{"formula": "Mg4GeSiO8", "sg": "P3m1, trigonal", "case": "neutral Si on the Mg site (site 1 of 2), 28-atom host supercell, chemical potentials taken from the elemental phases", "xc": "PBE+D3", "remark": "doubtful: it includes the strain energy of another functional's geometry", "E_form [eV]": 5.1}
{"formula": "HfZr5N6", "sg": "Pmmm", "case": "O substituting for N (site 4 of 4), 1 in 12", "xc": "PBEsol", "density of states N(E) averaged over approximately EF ± 0.4 eV [states/eV per atom]": 0.321}
{"formula": "scandium indium aluminum oxide (ScInAl2O6)", "sg": "P-3m1, trigonal", "xc": "SevenNet-l3i5 (machine-learned potential)", "formation enthalpy [eV atom⁻¹]": -2.8}
{"formula": "ferroelectric LiTaO3", "sg": "R3c", "xc": "PBE", "lattice parameter a [Å]": 5.191, "c-axis lattice parameter [Å]": 13.91, "mass per unit volume [g/cm3]": 7.238, "average distance from each atom to its closest neighbor [Å]": 1.956, "mean nearest-neighbour (NN) distance of lithium for a coordination number of 6 [Å]": 2.187, "lab value": "a = 5.154, c = 13.784 Å (rhombohedral R3c), density 7450 kg/m³, or 7.45 g/cm³ (single crystal, trigonal 3m)"}
{"formula": "Ge2Si2C", "sg": "R3m", "xc": "r²SCAN", "remark": "doubtful: it includes the strain energy of another functional's geometry", "formation enthalpy [eV atom⁻¹]": 0.4}
{"formula": "barium hafnium nitride (BaHfN2)", "sg": "R3m, rhombohedral", "case": "(11-20) slab, t_film = 7.3 Å", "xc": "HSE06", "computed lowest direct band-gap energy E_dir [eV]": 1.377, "lab value": "bulk BaHfN2 (P4/nmm): smallest direct gap 2.18 eV (298 K, diffuse reflectance)"}
{"formula": "wurtzite AlP", "sg": "P63mc", "case": "(10-10) surface, 6.7 Å film", "xc": "AM05", "remark": "doubtful: it includes the strain energy of another functional's geometry", "specific surface energy [J m-2]": 0.8}
{"formula": "monoclinic zirconium dioxide", "case": "(001) slab, t_film = 10.4 Å", "xc": "SevenNet-l3i5 (machine-learned potential)", "specific surface energy [J m-2]": 1.2, "lab value": "ZrO2 (monoclinic, P21/c): mean surface energy 3.4 J/m² (surface enthalpy, anhydrous surface, averaged over facets, calorimetry on nanoparticles)"}
{"formula": "titanium chromium selenide (TiCrSe2)", "sg": "P-3m1, trigonal", "xc": "PET-OMat-S (machine-learned potential)", "GH [GPa]": 46.19, "aggregate Young's modulus Y (VRH) [GPa]": 114.0, "elastic constant C11 [GPa]": 114.8, "elastic constant C12 [GPa]": 42.00, "elastic constant C13 [GPa]": 50.76, "elastic constant C33 [GPa]": 131.1}
{"formula": "FeB-type YNi", "sg": "Pnma, orthorhombic", "case": "(010) slab, t_film = 4.1 Å", "xc": "PBE", "remark": "doubtful", "work function Φ [eV]": 3.1}
{"formula": "ordered Ge0.75Si0.25", "sg": "R3m, rhombohedral", "case": "As replacing Si, 1 of 7 replaced", "xc": "LDA", "remark": "doubtful", "substitutional energy [eV]": 0.6}
{"formula": "Hg2MgSeTe2", "sg": "I-4m2, tetragonal", "case": "(100) slab, t_film = 6.9 Å", "xc": "PBEsol+D3(BJ)", "remark": "doubtful: it includes the strain energy of another functional's geometry", "specific surface energy [J m-2]": 0.4}
{"formula": "LaSbTe", "sg": "Cmme", "case": "Pb substituting for Sb, under +0.8% of biaxial strain in the (110) plane (on the ordered crystal's own axes), 1 in 8", "xc": "PET-MAD-S 1.6 (machine-learned potential)", "substitutional energy [eV]": 0.6}
{"formula": "Heusler Ni2MnSn", "sg": "Fm-3m, cubic", "case": "(110) slab, t_film = 6.4 Å", "xc": "LDA", "remark": "doubtful: it includes the strain energy of another functional's geometry", "specific surface energy [J m-2]": 1.9}
{"formula": "W2Te3S", "sg": "Cm", "case": "sheet, 2 layers", "xc": "r²SCAN+rVV10", "remark": "doubtful", "E_vac − E_CBM [eV]": 3.8}
{"formula": "ZrPtSe2Te2", "case": "Bi replacing Te (next to 2 Pt and 1 Zr) in a sheet, 12.5% Bi doping", "xc": "PBE", "density of states N(E) averaged over approximately EF ± 0.4 eV [states/eV per atom]": 0.242}